First-principles data

formula & space group & case & theory & remark & result & expt. \\
\hline
Bi2Te3-type In$_{2}$Te$_{3}$ & - & - & PBE & - & DOS within ~0.2 eV of E$_{F}$ 0.271 states/eV per atom & - \\
ε-FeSi & P2$_{1}$3 & (0 0 1) surface, 4.4 Å thick film & PBE & doubtful: the gap is so narrow that the bands may be crossed or inverted & computed min. direct gap 0.123 eV & bulk FeSi (P213): smallest direct gap 0.08 eV (single crystal, 4.2 K, infrared reflectivity and THz spectroscopy) \\
wolframite-type ScTaO$_{4}$ & - & (0 0 1) surface, 7.6 Å thick film & LDA & - & average nearest-neighbor distance 1.915 Å; film thickness (nucleus to nucleus) 6.697 Å; shortest interatomic distance d$_{min}$ 1.835 Å & - \\
orthorhombic TiMo$_{2}$ & Fmmm & (0 1 0) surface, 11.4 Å thick film & PBE & - & surface energy σ 2.38 J m-2 & - \\
rhombohedral Cs$_{2}$LiCoF$_{6}$ & R$\bar{3}$m & - & PBEsol & - & total magnetic moment per atom 0.40 μB/atom & - \\
monoclinic Sc$_{3}$In$_{2}$N$_{5}$ & C2/m & (1 0 0) surface, 18.6 Å thick film & PBEsol & - & CBM depth below vacuum 3.56 eV & - \\
ordered Ba$_{0.5}$Sr$_{0.5}$HfSe$_{6}$ & - & isolated sheet & rVV10 & doubtful: it includes the strain energy of another functional's geometry & E$_{mix}$ (reference: SrHfSe$_{6}$ and BaHfSe$_{6}$ sheets of the same type) 6.023 meV per atom & - \\
YS & - & (001) thin film, ~11 Å thick, outermost Y replaced by La & LDA & - & DOS within ~0.2 eV of E$_{F}$ 0.481 states/eV per atom & - \\